Simulation summary

When Pb4S3 (C2/m) is calculated with optB86b-vdW, the density of states N(E) averaged over approximately EF ± 0.4 eV is 0.330 states/eV per atom.
We ran DFT (r2SCAN) on V_As (q = 0) (site 2 of 3) in In3Ga4As7 (R3) (periodic cell with 28 atoms) and found that its calculated largest eigenvalue gap in the neighborhood of the Fermi level is 0.815 eV and its calculated occupied-unoccupied gap is 0.000 eV.
We ran DFT-PBEsol on the (0001) surface of Ba3RhC3N3 (P63/m) (8.6 Å film) and found that its workfunction is 2.1 eV.
When the (11-20) surface of PdSe (R3m) (15.9 Å film) is calculated with rMS-RPBEl (remark: doubtful: it includes the strain energy of another functional's geometry), the surface energy σ is 0.3 J/m².
We ran DFT (r2SCAN) on the (001) surface of BaIr4In6 (I-42m) (9.9 Å film) and found that its mean distance to the closest neighbouring atom is 2.685 Å, its z_max − z_min of the slab's atomic positions is 8.864 Å and its shortest interatomic contact is 2.575 Å.
We ran r2SCAN+SOC on V_S (q = 0) in rocksalt LaS (Fm-3m) (periodic cell with 32 atoms) and found that its density of states N(E) averaged over approximately EF ± 0.4 eV is 0.579 states/eV per atom.
We ran PET-MAD-S 1.6 (machine-learned potential) on RuRhPt2Al4 (P4mm) and found that its c44 is 106.0 GPa and its Poisson's ratio (Voigt–Reuss–Hill average) is 0.319.
When BeCuAgCl4 (I-4) is calculated with PBEsol+U, the effective mass of electrons is 0.38 m₀.
We ran DFT-PBEsol on Pb_Ga in RuGa2 (Fddd) (substituted fraction x = 1/32) and found that its calculated occupied-unoccupied gap is 0.000 eV.
We ran EAM (force field) on L10 AuCu (P4/mmm) and found that its K0 is 123 GPa. Experiment gives AuCu (alloy, Fm-3m) a bulk modulus of 163 GPa ((C11+2C12)/3 from measured elastic constants).
When Ti_La in La2FeZnO6 (R-3) (substituted fraction x = 1/8) is calculated with hybrid DFT (HSE06) (remark: doubtful: it includes the strain energy of another functional's geometry), the substitution energy E_sub is -0.2 eV.
When a CdHg2Zn2Te5(010) slab (R3m) (film thickness 4.5 Å) is calculated with DFT (r2SCAN), the ionization potential is 5.5 eV.
We ran r2SCAN+SOC on a neutral Ir vacancy in Ti2IrRh9 (P4/mmm) (48-atom cell) and found that its density of states N(E) averaged over approximately EF ± 0.4 eV is 0.870 states/eV per atom.
When V_Pd (q = 0) (site 3 of 5) in MgSc3Pd12 (P4/mmm) (vs. pure elements, 32 atoms/cell) is calculated with PET-OMat-S (machine-learned potential), the defect formation energy is 1.6 eV.
We ran DFT-PBEsol on a Co3PdNi(11-20) slab (R3m) (film thickness 5.1 Å) and found that its density of states N(E) averaged over approximately EF ± 0.2 eV is 1.107 states/eV per atom, its degree of spin polarisation around EF is -75.32 % and its largest local spin magnetic moment μ_spin is 1.966 μB.
When the (10-10) surface of NaSrBi (P-62m) (21.6 Å film) is calculated with hybrid DFT (HSE06), the surface energy σ is 0.6 J/m².